Simulation summary

HfSn2SiO8 (Pm, No. 6); DFT (PBEsol); CBM effective mass: 0.31 mₑ
sodium bismuth titanate (NaBiTi2O6) (R3, No. 146), +1.6% uniaxial strain along [0001]; PET-MAD-S 1.6 (machine-learned potential); strain energy E_s: 1.430 meV atom⁻¹; uniaxial stress (+ tensile, − compressive): 2.403 GPa
L12 FePt3 (Pm-3m, No. 221); DFT-LDA (remark: not the ground state); lowest optical-branch frequency at the BZ center (negative for an imaginary mode): 114.0 cm^-1
Ag5CuSn2 (Pmm2, No. 25); DFT-LDA; N(E) within ~0.2 eV of E_F: 0.282 states/eV per atom
Ir3Co7 (P3m1, No. 156), at 10 GPa; r2SCAN meta-GGA; net spin moment: 1.35 Bohr magnetons per atom
SrZnSbF (P4/nmm, No. 129); PBE+D4; volume: 21.9 Å³ per atom
YSc6AlN8 (C2/m, No. 12); DFT (PBE); average distance from the Al site to its 6 nearest neighbors: 2.194 Å
L21 Ni2ZnGe, at 3 GPa; rev-vdW-DF2; N(E) within ~0.2 eV of E_F: 0.484 states/eV per atom; average electron speed at the Fermi level: 6.277 10⁵ m/s
Ga5AlAs6 (R3, No. 146); PET-OMat-S (machine-learned potential); elastic stiffness constant C44: 32.37 GPa; ν_H: 0.236; empirically estimated Vickers hardness: 5.791 GPa; polycrystalline longitudinal sound velocity: 4.806 km s⁻¹; polycrystalline transverse sound velocity: 2.825 km s⁻¹; Debye temperature from elastic constants: 324.3 K
SnSi3 (P3m1, No. 156), +4.5% shear strain between [11-20] and [0001]; optB88-vdW; N(E) within ~0.4 eV of E_F: 0.166 states/eV per atom
HfVN2 (Ama2, No. 40); r2SCAN meta-GGA; net spin moment: 0.24 Bohr magnetons per atom
CrAsS4, atomically thin sheet, +1.5% biaxial strain in its plane; DFT (PBEsol) (remark: not the ground state); theoretical VBM–CBM gap: 0.00 eV
Cs2AgCrCl6 (P-3m1, No. 164), +1% uniaxial strain along [11-20]; DFT (PBE); volume: 31.5 Å³ per atom
Nb2CN (C2/m, No. 12), +4.5% uniaxial strain along [100]; PET-MAD-S 1.6 (machine-learned potential); volume: 11.5 Å³ per atom
RuNbO4 (Cmmm, No. 65); DFT (PBE); N(E) within ~0.2 eV of E_F: 0.570 states/eV per atom; spin polarisation near the Fermi level: -45.02 %; maximum atom-resolved spin moment: 0.802 μB
wurtzite aluminum nitride; r2SCAN+rVV10 (remark: without LO-TO splitting); highest-frequency Γ mode without LO–TO splitting: 747 cm^-1 [expt.: AlN (F-43m): highest zone-centre phonon 646 cm⁻¹ (film, infrared spectroscopic ellipsometry)]
Y2VPO8 (I-4m2), -1% biaxial strain in the (001) plane; DFT (PBEsol); theoretical E_g^dir: 3.027 eV
cubic strontium titanate (Pm-3m, No. 221), +2% biaxial strain in the (111) plane; DFT (PBE); lowest optical-branch frequency at the BZ center (negative for an imaginary mode): -194.2 cm^-1; average high-frequency dielectric constant: 6.438; isotropically averaged refractive index n(λ → ∞): 2.537 [expt.: unstrained SrTiO3 (Pm-3m): electronic permittivity 6.1 (refractive index squared), refractive index 2.49 (average index, visible)]
InGaSb2 (P3m1, No. 156); WC; bulk modulus B_0: 46 GPa
Cu3In2GaSe6 (P-4m2, No. 115), +1% biaxial strain in the (001) plane; PBE0; theoretical VBM–CBM gap: 1.35 eV
NaAgH2O2 (Pma2, No. 28); mBJ; theoretical E_g^dir: 2.998 eV
Cd2ZnS2Se (P3m1, No. 156), +1.2% uniaxial strain along [11-20]; DFT (PBE); strain energy E_s: 0.520 meV atom⁻¹; uniaxial stress (+ tensile, − compressive): 0.652 GPa
Hf4PtS8TeSe, atomically thin sheet, +0.75% biaxial strain in its plane; r2SCAN meta-GGA; ionization potential (IP): 5.40 eV
EuPdCdCu (F-43m); DFT (PBEsol); E_form: -0.28 eV per atom
NaLiNbO2 (P3m1, No. 156); PBE+D3(BJ); unit cell dimension a: 2.904 Å; c lattice constant: 8.386 Å; mass density: 4.198 g/cm^3; average distance from each atom to its closest neighbor: 2.102 Å
Ni4GeSi3 (R3, No. 146); DFT (PBE); volume: 12.1 Å³ per atom
GaAl7As8 (P-4m2, No. 115), +1% biaxial strain in the (001) plane; GFN1-xTB (tight binding); strain energy E_s: 1.017 meV atom⁻¹; mean biaxial stress (tension positive): 0.733 GPa
Y6ScGaN8 (C2/m, No. 12); PET-OMat-S+D3(BJ) (machine-learned potential); lowest optical-branch frequency at the BZ center (negative for an imaginary mode): -53.57 cm^-1
CdSe5 (Pmn21, No. 31); PBE+D4; volume: 31.9 Å³ per atom
Ca3SnCl8 (P3m1, No. 156); DFT-LDA; elastic stiffness constant C13: 16.15 GPa; elastic stiffness constant C33: 24.78 GPa; elastic stiffness constant C44: 9.14 GPa; ν_H: 0.299
aluminum thiophosphate (AlPS4) (I222, No. 23), +1.6% biaxial strain in the (001) plane; DFT-LDA; volume: 22.8 Å³ per atom [expt.: unstrained AlPS4 (P222): volume 23.99 Å³/atom (diffraction)]
rock-salt NaCl (Fm-3m); DFT (PBEsol); mass density: 2.200 g/cm^3; average distance from each atom to its closest neighbor: 2.804 Å; unit cell dimension a: 5.609 Å; average distance from the Na site to its 6 nearest neighbors: 2.804 Å [expt.: density 2.165 g/cm³ (halite, 298 K), a = 5.64 Å]